Compound  Symmetry  System  Theory  Result  expt.
PZT 50/50  #99  nitrogen incorporated on the oxygen sublattice (NO) (next to 1 Ti), 16.7% N  PBEsol  calculated widest gap near the Fermi level 1.361 eV; calculated gap between filled and empty levels 0.000 eV  -
W$_{3}$Ge$_{2}$Si$_{4}$  #12  (001) facet, 13.5 Å film  PBEsol  density of states within about 0.2 eV of the Fermi level 0.476 states/eV per atom  -
AlScN$_{2}$  #166  (11-20) facet, 4.6 Å film  PBE  electron affinity 3.41 eV  -
wurtzite GaSb  P63mc  (10-10) surface, 14.9 Å film  PBEsol  surface energy 0.47 J/m2  -
sinoite (disilicon dinitride oxide)  -  (010) facet, 11.1 Å film  PBE  ionization energy 6.57 eV  -
2H-copper scandium oxide  -  -  rigid-ion Morse (force field)  volume 12.7 Å³/atom  volume = 12.77 Å³/atom (50 K, diffraction)
GaIn$_{3}$P$_{4}$  #8  -  PBEsol  volume 24.0 Å³/atom  -
rocksalt zirconium nitride  -  (001) facet, 9.1 Å film  optB88-vdW  density of states within about 0.2 eV of the Fermi level 0.488 states/eV per atom  -